Simulation summary

tetragonal titanium monoaluminide (TiAl) [P4/mmm, tetragonal], (111) facet, L10 structure, 16.2 Å slab, relaxed in the 1×1 cell, cut between atomic planes 2.31 Å apart, with Ti and Al outermost on both sides / r²SCAN (remark: r2SCAN probably overstates the clean faces' magnetism) / work function: 4.35 eV
WSi2, (3 3 -2) surface, C11b structure, unreconstructed, vicinal to (110), second lowest-energy edge termination in PBEsol at midway chemical potentials, whose least coordinated atom is Si with 5 neighbours, stoichiometric / PBEsol (remark: not checked against measurements) / work function: 4.53 eV
CoSi [P213], (110) surface, outer planes as cut: CoSi/Si/Si/CoSi at depths of 0.0/0.6/1.0/1.6 Å / RPBE//rev-vdW-DF2 (remark: not checked against measurements) / work function: 4.69 eV [lab value: CoSi (P213): work function 4.87 eV (polycrystal)]
NiSi [Pnma], (201) surface, outer planes as cut: Si/Ni/Ni/Si at depths of 0.0/0.1/0.9/1.0 Å, axes: 5.2 × 3.4 × 5.6 Å / RPBE//rev-vdW-DF2 (remark: not checked against measurements) / work function: 4.80 eV [lab value: NiSi (Pnma): work function 4.82 eV]
Co [P63/mmc], cleavage through a sheet of Ga on Co sites in the (0001) plane, 4.78 Ga per nm² or 1 per 4 primitive cells of the plane, neutral cell, cut between atomic planes 1.98 Å apart, with Ga on the relaxed surface after cleaving / PBEsol / work function (of the face with Ga): 4.88 eV
orthorhombic iridium monosilicide (IrSi) [Pnma, orthorhombic], (101) facet, outer planes as cut: Ir2/Si/Si/Si at depths of 0.0/0.2/0.7/1.7 Å, axes: 5.6 × 3.3 × 6.3 Å / optB88-vdW//rev-vdW-DF2 (remark: not checked against measurements) / work function: 4.95 eV [lab value: IrSi (Pnma): work function 5.08 eV (photoemission in UHV)]
TiN(111), with a full layer of NH in the places of the next N / RPBE (remark: an idealized termination) / work function: 2.53 eV
nickel disilicide (NiSi2), (335) facet, fluorite structure, unreconstructed, terrace ending in a whole Si-Ni-Si layer, vicinal to (111), second lowest-energy edge termination in PBEsol at midway chemical potentials, whose least coordinated atom is Si with 5 neighbours, with 1 more Si atom per period than the crystal and its terraces would have / LDA on rescaled PBEsol geometries (remark: not checked against measurements) / work function: 4.78 eV
cubic nickel monoaluminide (NiAl) [Pm-3m, cubic], (111) facet, outer planes as cut: Al/Ni/Al/Ni at depths of 0.0/0.8/1.7/2.5 Å / r2SCAN+rVV10//rev-vdW-DF2 (remark: not checked against measurements) / work function: 4.45 eV [lab value: NiAl (Pm-3m): work function 4.8 eV (single crystal, (110) face)]
cobalt disilicide (CoSi2), (110) facet, fluorite structure, unreconstructed, terrace ending in a whole Si-Co-Si layer, vicinal to (111), second lowest-energy edge termination in PBEsol at midway chemical potentials, whose least coordinated atom is Si with 3 neighbours, with 1 more Si atom per period than the crystal and its terraces would have / PBEsol (remark: not checked against measurements) / work function: 4.94 eV
Rh(111) under 1.5% of biaxial compression / RPBE / work function: 4.99 eV
TiSi [Pnma], (201) surface, outer planes as cut: TiSi/Si/Si/TiSi at depths of 0.0/0.6/0.9/1.5 Å, axes: 6.5 × 3.6 × 5.0 Å / RPBE//rev-vdW-DF2 (remark: not checked against measurements) / work function: 3.89 eV
(111)-oriented Au / r2SCAN+rVV10 / work function: 5.18 eV
pseudomorphic W monolayer on Mo(110) / r2SCAN+rVV10 (remark: the added element's arrangement is assumed) / work function: 5.04 eV
bare C54-TiSi2(001) / rev-vdW-DF2 (remark: the thin slab distorts; the surface is metastable, as it has a lower form) / work function: 4.03 eV
Ti(0001) under 1.5% of biaxial tension / r2SCAN+rVV10 / work function: 4.02 eV